Computed values

Eliashberg theory (on r²SCAN's linear response, with PBEsol's spin-orbit correction) predicts that TiHfN2 (I41/amd) (spin-orbit: if heavy) has a superconducting temperature by isotropic Eliashberg theory of 15.0 K, a superconducting temperature by anisotropic Eliashberg theory in r2SCAN, with any correction for spin-orbit coupling of 15.5 K, an electron-phonon coupling λ of 0.98, a logarithmic mean energy of the phonons that couple in r2SCAN, with any correction for spin-orbit coupling of 23.7 meV, a Sommerfeld coefficient γ in r2SCAN, with any correction for spin-orbit coupling of 7.08 mJ/(mol K²) and a London penetration depth without defects in r2SCAN, with any correction for spin-orbit coupling of 38 nm. isotropic Eliashberg theory in r²SCAN gives Mo4Zr2Sc3C9 (R-3m) (spin-orbit: if heavy) a superconducting temperature by isotropic Eliashberg theory of 25.7 K. isotropic Eliashberg theory in r²SCAN gives Sc8AsSe7 (Fm-3m) a superconducting temperature by isotropic Eliashberg theory of 2.0 K. isotropic Eliashberg theory in r²SCAN gives Ba4Al4Ge3Si (P-6m2) (spin-orbit: if heavy) a superconducting temperature by isotropic Eliashberg theory of 9.5 K. isotropic Eliashberg theory in r²SCAN gives ZrSc4P5 (Immm) a superconducting temperature by isotropic Eliashberg theory of 0.0 K. Eliashberg theory (on r²SCAN's linear response, with PBEsol's spin-orbit correction) gives WV2C3 (P63/mmc) (spin-orbit: if heavy) a superconducting temperature by isotropic Eliashberg theory of 0.0 K, a superconducting temperature by anisotropic Eliashberg theory in r2SCAN, with any correction for spin-orbit coupling of 0.0 K, an electron-phonon coupling λ of 0.24, a logarithmic mean energy of the phonons that couple in r2SCAN, with any correction for spin-orbit coupling of 43.1 meV, a Sommerfeld coefficient γ in r2SCAN, with any correction for spin-orbit coupling of 4.13 mJ/(mol K²) and a product of λ and the phonons' mean square energy in r2SCAN, with any correction for spin-orbit coupling of 679 meV². isotropic Eliashberg theory in r²SCAN predicts that Ga2V5C3 (R-3m) has a superconducting temperature by isotropic Eliashberg theory of 0.0 K. isotropic Eliashberg theory in r²SCAN predicts that OsMo6Ge (Pm-3) has a superconducting temperature by isotropic Eliashberg theory of 13.4 K. isotropic Eliashberg theory in r²SCAN predicts that MoNb2Se (P4/nmm) (spin-orbit: if heavy) has a superconducting temperature by isotropic Eliashberg theory of 9.6 K. Eliashberg theory (on r²SCAN's linear response, with PBEsol's spin-orbit correction) gives Ta5C4 (I4/m) (spin-orbit: if heavy) a superconducting temperature by isotropic Eliashberg theory of 2.5 K, a superconducting temperature by anisotropic Eliashberg theory in r2SCAN, with any correction for spin-orbit coupling of 3.0 K, an electron-phonon coupling λ of 0.54, a logarithmic mean energy of the phonons that couple in r2SCAN, with any correction for spin-orbit coupling of 25.3 meV, a Sommerfeld coefficient γ in r2SCAN, with any correction for spin-orbit coupling of 9.83 mJ/(mol K²) and a London penetration depth without defects in r2SCAN, with any correction for spin-orbit coupling of 65 nm. isotropic Eliashberg theory in r²SCAN predicts that TcMo2 (I4/mmm) has a superconducting temperature by isotropic Eliashberg theory of 16.3 K. isotropic Eliashberg theory in r²SCAN predicts that Sc5O6 (C2/m) has a superconducting temperature by isotropic Eliashberg theory of 5.9 K. Eliashberg theory (on r²SCAN's linear response, with PBEsol's spin-orbit correction) predicts that TiCu3Te4 (P-43m) (spin-orbit: if heavy) has a superconducting temperature by isotropic Eliashberg theory of 1.3 K, a superconducting temperature by anisotropic Eliashberg theory in r2SCAN, with any correction for spin-orbit coupling of 1.6 K, an electron-phonon coupling λ of 0.56, a logarithmic mean energy of the phonons that couple in r2SCAN, with any correction for spin-orbit coupling of 11.1 meV, a Sommerfeld coefficient γ in r2SCAN, with any correction for spin-orbit coupling of 30.07 mJ/(mol K²) and a London penetration depth without defects in r2SCAN, with any correction for spin-orbit coupling of 122 nm. isotropic Eliashberg theory in r²SCAN predicts that Nb4C3O2 (Cm) has a superconducting temperature by isotropic Eliashberg theory of 6.5 K. isotropic Eliashberg theory in r²SCAN gives NbZrCN (P4/mmm) (spin-orbit: if heavy) a superconducting temperature by isotropic Eliashberg theory of 15.8 K. isotropic Eliashberg theory in r²SCAN gives Ru2NbY2 (Fdd2) a superconducting temperature by isotropic Eliashberg theory of 5.9 K. Measurements on RhMo (A3, P63/mmc) find a superconducting temperature of 1.97 K. isotropic Eliashberg theory in PBEsol predicts that B19 RhMo has a superconducting temperature by isotropic Eliashberg theory of 1.6 K. isotropic Eliashberg theory in r²SCAN predicts that Ti8CN7 (Fm-3m) has a superconducting temperature by isotropic Eliashberg theory of 6.9 K. isotropic Eliashberg theory in r²SCAN gives Cu2SrSi2 (I4/mmm) a superconducting temperature by isotropic Eliashberg theory of 0.0 K. isotropic Eliashberg theory in r²SCAN gives Ga2Ba3Ge4 (P31m) a superconducting temperature by isotropic Eliashberg theory of 5.8 K. isotropic Eliashberg theory in r²SCAN predicts that Na4B5C5 (Cm) has a superconducting temperature by isotropic Eliashberg theory of 49.7 K. isotropic Eliashberg theory in r²SCAN gives Au12Pd5La2 (R-3m) a superconducting temperature by isotropic Eliashberg theory of 0.0 K. isotropic Eliashberg theory in r²SCAN predicts that Pd3S (Cmcm) (spin-orbit: if heavy) has a superconducting temperature by isotropic Eliashberg theory of 0.0 K. In experiments on NbGe2 (P6222), the superconducting temperature is 2 K (roughly, by heat capacity, on a single crystal). isotropic Eliashberg theory in r²SCAN gives NbGe2 (Fddd) (spin-orbit: if heavy) a superconducting temperature by isotropic Eliashberg theory of 1.0 K. isotropic Eliashberg theory in r²SCAN predicts that YC (C2/m) has a superconducting temperature by isotropic Eliashberg theory of 1.4 K. isotropic Eliashberg theory in r²SCAN predicts that Nb2Mo (I4/mmm) (spin-orbit: if heavy) has a superconducting temperature by isotropic Eliashberg theory of 2.4 K. isotropic Eliashberg theory in r²SCAN predicts that Nb4Ti (I4/m) has a superconducting temperature by isotropic Eliashberg theory of 19.1 K. isotropic Eliashberg theory in r²SCAN gives WNbTi2C4 (P2/m) a superconducting temperature by isotropic Eliashberg theory of 11.5 K. isotropic Eliashberg theory in r²SCAN gives GaY3N (Pm-3m) a superconducting temperature by isotropic Eliashberg theory of 0.0 K. isotropic Eliashberg theory in r²SCAN predicts that NbTi3N4 (I4/mmm) (spin-orbit: if heavy) has a superconducting temperature by isotropic Eliashberg theory of 22.2 K. isotropic Eliashberg theory in r²SCAN gives Al5Ga4 (R-3m) (spin-orbit: if heavy) a superconducting temperature by isotropic Eliashberg theory of 3.5 K. isotropic Eliashberg theory in r²SCAN predicts that Mo3Tc2Si3 (Fmmm) has a superconducting temperature by isotropic Eliashberg theory of 8.3 K.